When CdSb2F8 (C2/m) is calculated with r²SCAN+rVV10, the calculated lowest direct bandgap is 4.57 eV and the bandgap calculated with spin–orbit coupling (SOC) is 4.48 eV. We ran HSE06 hybrid DFT on Np2O2BrCl (P4mm) and found that its calculated lowest direct bandgap is 2.74 eV. When CrVO3 (R-3) is calculated with HSE06 hybrid DFT, the calculated lowest direct bandgap is 2.78 eV. We ran HSE06 hybrid DFT on K3PtF7 (P4/mbm) and found that its calculated lowest direct bandgap is 4.91 eV, its bandgap calculated with spin–orbit coupling (SOC) is 4.82 eV and its calculated minimum vertical band gap in the presence of SOC is 4.82 eV. When CrSrAsO6 (P312) is calculated with HSE06 hybrid DFT, the calculated lowest direct bandgap is 2.18 eV. When GeVO(PO4) (P-1) is calculated with r²SCAN+U, the calculated lowest direct bandgap is 1.55 eV. When Rb5ClF4 (C2/m) is calculated with HSE06 hybrid DFT, the calculated lowest direct bandgap is 6.54 eV and the bandgap calculated with spin–orbit coupling (SOC) is 6.54 eV. When C15H19AgBrN3O (P-1) is calculated with HSE06 hybrid DFT, the calculated lowest direct bandgap is 3.80 eV and the bandgap calculated with spin–orbit coupling (SOC) is 3.78 eV. We ran HSE06 hybrid DFT on UCa2K2S6 (C2/m) and found that its calculated lowest direct bandgap is 2.49 eV, its bandgap calculated with spin–orbit coupling (SOC) is 2.29 eV and its calculated minimum vertical band gap in the presence of SOC is 2.30 eV. When PdNiMgO4 (Imma) is calculated with HSE06 hybrid DFT, the calculated lowest direct bandgap is 1.43 eV. When K3PaSi2O8 (P-3m1) is calculated with r2SCAN meta-GGA, the calculated lowest direct bandgap is 2.76 eV and the bandgap calculated with spin–orbit coupling (SOC) is 2.66 eV. When CdZn(SCN)4 (I-4) is calculated with HSE06 hybrid DFT, the calculated lowest direct bandgap is 4.83 eV and the bandgap calculated with spin–orbit coupling (SOC) is 4.68 eV. When SrZnC2O6 (R-3) is calculated with HSE06 hybrid DFT, the calculated lowest direct bandgap is 6.80 eV and the bandgap calculated with spin–orbit coupling (SOC) is 6.10 eV. When ZnPrCsTe3 (Cmcm) is calculated with HSE06 hybrid DFT (remark: 4f levels left out), the calculated lowest direct bandgap is 2.06 eV, the bandgap calculated with spin–orbit coupling (SOC) is 1.79 eV and the calculated minimum vertical band gap in the presence of SOC is 1.84 eV. When it is measured, the band gap is 2.12 eV (orthorhombic, approximate). When Li6CuB4O10 (P-1) is calculated with HSE06 hybrid DFT, the calculated lowest direct bandgap is 4.79 eV. We ran HSE06 hybrid DFT on MgV2O10P2 (C2) and found that its calculated lowest direct bandgap is 3.76 eV. We ran HSE06 hybrid DFT on CoV2O6 (P21/c) and found that its calculated lowest direct bandgap is 2.62 eV. When VNiCa2O6 (P21/m) is calculated with HSE06 hybrid DFT, the calculated lowest direct bandgap is 0.64 eV. When MgNa3Rb3Br8 (R-3m) is calculated with HSE06 hybrid DFT, the calculated lowest direct bandgap is 5.26 eV, the bandgap calculated with spin–orbit coupling (SOC) is 5.09 eV and the calculated minimum vertical band gap in the presence of SOC is 5.09 eV. We ran HSE06 hybrid DFT on Sb2S3O12 (R-3) and found that its calculated lowest direct bandgap is 5.79 eV, its bandgap calculated with spin–orbit coupling (SOC) is 5.67 eV and its calculated minimum vertical band gap in the presence of SOC is 5.68 eV. We ran HSE06 hybrid DFT on ZnTiN2 (I-42d) and found that its calculated lowest direct bandgap is 3.69 eV and its bandgap calculated with spin–orbit coupling (SOC) is 2.73 eV. We ran HSE06 hybrid DFT on YOF (Fddd) and found that its calculated lowest direct bandgap is 6.77 eV and its bandgap calculated with spin–orbit coupling (SOC) is 6.65 eV. Experimentally, YOF (R-3m) has a band gap of 7.2 eV (powder). When K2Mg3AcF12 (R-3m) is calculated with HSE06 hybrid DFT, the calculated lowest direct bandgap is 0.11 eV. We ran r²SCAN+rVV10 on PuInK2Cl8 (P2/m) and found that its calculated lowest direct bandgap is 1.10 eV and its bandgap calculated with spin–orbit coupling (SOC) is 0.91 eV. When Rh2K3O6 (R-3) is calculated with HSE06 hybrid DFT, the calculated lowest direct bandgap is 0.87 eV. We ran HSE06 hybrid DFT on La3Fe2Cr2CmO12 (Pmm2) and found that its calculated lowest direct bandgap is 3.59 eV and its bandgap calculated with spin–orbit coupling (SOC) is 3.53 eV. We ran HSE06 hybrid DFT on AgLaP4O12 (P21/c) and found that its calculated lowest direct bandgap is 5.77 eV and its bandgap calculated with spin–orbit coupling (SOC) is 5.70 eV. When Tl2TeI2Br4 (I4/m) is calculated with HSE06 hybrid DFT, the calculated lowest direct bandgap is 2.61 eV, the bandgap calculated with spin–orbit coupling (SOC) is 2.16 eV and the calculated minimum vertical band gap in the presence of SOC is 2.42 eV. When C7H8N2O2 (Cc) is calculated with HSE06 hybrid DFT, the calculated lowest direct bandgap is 2.71 eV and the bandgap calculated with spin–orbit coupling (SOC) is 2.71 eV. Measurements on it find an optical gap of 2.49 eV (powder, diffuse reflectance). When Na6H5Cl (C2/m) is calculated with HSE06 hybrid DFT, the calculated lowest direct bandgap is 5.22 eV and the bandgap calculated with spin–orbit coupling (SOC) is 5.14 eV. When Rb2BiSbO4 (C2) is calculated with HSE06 hybrid DFT, the calculated lowest direct bandgap is 3.01 eV, the bandgap calculated with spin–orbit coupling (SOC) is 2.93 eV and the calculated minimum vertical band gap in the presence of SOC is 2.93 eV. We ran HSE06 hybrid DFT on CsCdBr2F (P4/mmm) and found that its calculated lowest direct bandgap is 3.34 eV and its bandgap calculated with spin–orbit coupling (SOC) is 2.80 eV.